formula  symmetry  system  functional  result  measured
MnP-type iron monoarsenide  -  -  PBEsol  lattice constant a 5.383 Å; lattice constant b 3.219 Å; lattice constant c 5.961 Å; density 8.410 g/cm³; mean distance to the nearest neighbour 2.304 Å; shortest distance from As to its first shell of neighbours 2.304 Å  a = 5.442, b = 3.373, c = 6.028 Å (orthorhombic MnP-type, 300 K, Pnma setting, diffraction, on the paper's own axes), density = 7.8 g/cm³
FeCoB2  P2_1/m  -1.5% uniaxial strain along [010]  PBE  lattice constant a 3.976 Å; lattice constant b 2.964 Å; lattice constant c 5.311 Å; density 7.240 g/cm³; mean distance to the nearest neighbour 1.954 Å; shortest distance from B to its first shell of neighbours 1.794 Å  -